Computed values

With r2SCAN+rVV10, we obtain for the (010) surface of TiIrGe in Pnma (7.9 Å film) (remark: doubtful: the gap is so narrow that the bands may be crossed or inverted) a calculated band gap of 0.07 eV. Measurements on bulk TiIrGe (Pnma) find a band gap of 0 eV (a metal, no gap).

Calculations on YSI in Pmmn with rVV10 yield an E_f of -2.08 eV/atom.